First-principles data

Task: estimate the PET-OMat-S (machine-learned potential) result for Hf2W2N5 (C2/m).
Answer: ΔE_f -1.00 eV/atom

Q: What does PBE+D3(BJ) give for Cd2AsBr (R3m) (remark: without LO-TO splitting)?
A: The top zone-centre optical mode is 207 1/cm.

Q: What does r2SCAN give for the (11-20) surface of CuCrSe2 (R3m) (5.5 Å film)?
A: The magnetic moment per atom is 0.75 μB/atom.

Task: estimate the PBEsol result for TaMo3 (Fm-3m).
Answer: calculated energy gap 0.00 eV

Task: estimate the r2SCAN result for AlGaMgO4 (Imma).
Answer: mean atomic volume 9.9 Å³ per atom

Task: estimate the PBE result for Cs3VCr2F12 (Amm2).
Answer: magnetic moment per atom 0.44 μB/atom

Task: estimate the LDA result for a neutral Si vacancy in fluorite-type CoSi2 (Fm-3m) (24-atom cell, Co-rich).
Answer: formation energy E_f 2.00 eV

Task: estimate the HSE06+D3(BJ) result for the (11-20) surface of Cd2ZnS3 (P3m1) (8.1 Å film).
Answer: VBM depth below vacuum 6.70 eV

Q: What does TPSS give for a neutral Sn-on-Hf antisite (Sn_Hf) in HfSnO4 (Cmmm) (24-atom cell, from the pure elements) (remark: doubtful: it includes the strain energy of another functional's geometry)?
A: The formation energy E_f is 5.67 eV.

Task: estimate the HSE03 result for the (11-20) surface plane of ZnInAlO4 (R3m) (8.2 Å film).
Answer: calculated energy gap 2.91 eV

Task: estimate the PBEsol result for ordered K0.5Na0.5Ta0.5Nb0.5O3 (F-43m).
Answer: calculated energy gap 1.83 eV

Task: estimate the r2SCAN result for the (10-10) surface plane of PdNiSi (P-62m) (21.3 Å film) (remark: doubtful: it includes the strain energy of another functional's geometry).
Answer: surface energy γ 1.87 J m-2

Task: estimate the WC result for an I atom occupying a Te lattice site (I_Te) in NiAs-type CrTe (16.7% I).
Answer: DOS within ~0.4 eV of E_F 0.669 states/eV per atom, spin polarisation near the Fermi level 35.99 %, total spin magnetic moment of the cell 22.12 Bohr magnetons and maximum site-projected spin moment 3.208 Bohr magnetons

Q: What does BLYP give for HfPtGe2 (Pmn21)?
A: The DOS within ~0.2 eV of E_F is 0.369 states/eV per atom.

Task: estimate the PBE+D3(BJ) result for PbSn3O8 (Cmmm).
Answer: calculated energy gap 0.00 eV

Q: What does PBE give for AlInO3 (R3c)?
A: The theoretical density is 5.977 g cm⁻³, the avg. NN distance r_NN is 1.951 angstrom, the unit cell dimension a is 5.199 angstrom, the c lattice constant is 13.52 angstrom, the average distance between In and its 6 nearest neighbours is 2.214 angstrom and the average distance between Al and its 6 nearest neighbours is 1.960 angstrom.

Task: estimate the PBEsol result for a Ge atom occupying a Ga lattice site (Ge_Ga) in Ga2AlAs3 (Imm2) (1 in 10).
Answer: substitutional energy 1.35 eV

Q: What does PBEsol give for a neutral Si vacancy (V_Si) in ordered TiSi0.5Ge0.5 (P2/m) (under +1.5% of biaxial strain in the (001) plane (on the ordered crystal's own axes), 24-atom cell, from the pure elements)?
A: The formation energy E_f is 2.33 eV.

Task: estimate the PBE result for a neutral Fe vacancy (next to 8 Fe) in Fe3Al (Fm-3m) (32-atom cell, Al-rich).
Answer: formation energy E_f 1.63 eV

Q: What does PBEsol give for the (100) surface of HfZrO4 (P21) (10.1 Å film)?
A: The surface energy γ is 1.88 J m-2.

Task: estimate the LDA (VWN)+U result for NiGa2S4 (P-3m1) (remark: not the ground state).
Answer: maximum site-projected spin moment 1.480 Bohr magnetons

Q: What does PET-OMAD-S (machine-learned potential) give for Hg4Zn2S3Te3 (Pm)?
A: The highest Γ-point phonon frequency of the simulation cell is 283.2 1/cm.

Q: What does PBEsol give for the (100) surface plane of ordered AlP0.5As0.5 (Pmn21) (9.9 Å film)?
A: The electron affinity is 4.74 eV.

Q: What does PBEsol give for Fe2As (P4/nmm)?
A: The DOS within ~0.4 eV of E_F is 0.999 states/eV per atom, the spin polarisation near the Fermi level is -54.21 % and the maximum site-projected spin moment is 2.170 Bohr magnetons.
As measured, Fe2As (P4/nmm) has an ordered moment of 1.28 μB (for Fe, neutron diffraction).